## SnSb$_{2}$Te$_{4}$, sheet, two monolayers stacked with a 180° twist, tellurium above tellurium
DFT-LDA results
electron affinity: 4.54 eV

## FeCo$_{2}$Mn (P4/mmm, #123)
DFT (PBE) results
net magnetic moment μ: 0.68 μ_B/atom

## Bi2Te3, sheet, two layers, parallel, Te over a deeper Te
RPBE+D3 results
calculated smallest valence-to-conduction band gap at the same k-point: 0.627 eV

## ordered In$_{0.5}$Al$_{0.25}$Ga$_{0.25}$P$_{0.5}$As$_{0.5}$ (Pm, #6), 1/1 SL
DFT (PBE) results
crystallographic density D$_{x}$: 4.467 g/cm3
average distance from each atom to its closest neighbor: 2.470 angstrom
a-axis length: 7.157 angstrom
b-axis lattice constant: 4.133 angstrom
c-axis length: 7.167 angstrom
β (conventional cell): 109.4 deg

## TaWN$_{2}$ (P-6m2, #187)
DFT-LDA results
remark: doubtful: it includes the strain energy of another functional's geometry
ΔE$_{f}$: -1.01 eV/atom

## ordered In$_{0.5}$Ga$_{0.25}$Al$_{0.25}$P (Pmm2, #25)
DFT-LDA results
effective mass of electrons: 0.13 mₑ

## In$_{2}$GaSe$_{4}$, sheet, bilayer, parallel stacking, Se over In
PBE+D3(BJ) results
remark: doubtful
work function φ: 4.14 eV

## GeSb$_{2}$S$_{4}$, sheet
rev-vdW-DF2 results
a-axis length: 3.843 angstrom
average distance from each atom to its closest neighbor: 2.657 angstrom
z$_{max}$ − z$_{min}$ of the atomic positions: 10.06 angstrom

## GeSc$_{2}$Se$_{2}$Te$_{2}$, sheet, bilayer, parallel stacking, Se over Te
rev-vdW-DF2 results
remark: doubtful: the gap is so narrow that the bands may be crossed or inverted
calculated smallest valence-to-conduction band gap at the same k-point: 0.477 eV

## ordered Mg$_{0.5}$Zn$_{0.5}$S$_{0.75}$Te$_{0.25}$ (Pmm2, #25)
DFT (PBE) results
crystallographic density D$_{x}$: 3.500 g/cm3
average distance from each atom to its closest neighbor: 2.449 angstrom
a-axis length: 4.063 angstrom
b-axis lattice constant: 4.106 angstrom
c-axis length: 11.46 angstrom
average nearest-neighbor distance around Mg (CN = 4): 2.539 angstrom

## CuNiInSb (Pm, #6), 1/1 SL
DFT (PBE) results
ΔE$_{f}$: -0.04 eV/atom

## LiAg$_{2}$Ge (Fm-3m, #225)
DFT (PBEsol) results
volume: 15.6 Å³ per atom
observed: volume = 15.82 Å³/atom (diffraction)

## HfSe2, sheet
rSCAN results
VBM depth below vacuum: 6.72 eV

## ordered BeI$_{0.25}$Br$_{1.5}$Cl$_{0.25}$ (Pm, #6), 2/2 SL
r²SCAN+D3(BJ) results
volume: 27.1 Å³ per atom

## AlGaPAs (Pmm2), 1 + 1 superlattice
DFT (PBEsol) results
average nearest-neighbor distance around Ga (CN = 4): 2.408 angstrom

## ordered Cd$_{0.5}$Hg$_{0.5}$S (Pmn2$_{1}$, #31)
PW91 results
effective mass of electrons: 0.05 mₑ